In the lab, Ta2O5 (Pmmm) at ambient pressure shows a volume of 12.73 Å³/atom (diffraction). We ran DFT (PBE) on Ta2O5 (I4/mmm) (at 1.5 GPa) and found that its volume is 19.1 Å³/atom.
In the lab, InP (F-43m) shows a volume of 25.27 Å³/atom (diffraction). We ran DFT (PBEsol) on WZ InP and found that its volume is 25.4 Å³/atom.
In experiments on MgB2 (P6/mmm), the volume is 9.68 Å³/atom (diffraction). When AlB2-type MgB2 is calculated with PET-OMAD-S (machine-learned potential), the volume is 9.5 Å³/atom.
When Ga3InO6 (Cm) is calculated with PBE+D3(BJ), the volume is 11.7 Å³/atom.